According to r2SCAN meta-GGA, HgMgSe2 (P2_1/m) (remark: without LO-TO splitting) has a top zone-centre optical mode of 316 cm-1.

As measured, unstrained CuSrO2 (Cmcm) has a highest zone-centre phonon of 580 cm⁻¹ (single crystal, polarized far-infrared reflectivity fit). According to r2SCAN meta-GGA, infinite-layer CuSrO2 (P4/mmm) (-0.8% biaxial strain in the (001) plane) (remark: without LO-TO splitting) has a top zone-centre optical mode of 545 cm-1.